Simulation summary

1. MoPbO2 [C2/m]: MS0 (remark: doubtful: it includes the strain energy of another functional's geometry) E_f -1.2 eV per atom
2. beta-PdCu: RPA@r2SCAN E_f -0.2 eV per atom; vs experiment: formation enthalpy -25.3 kJ/mol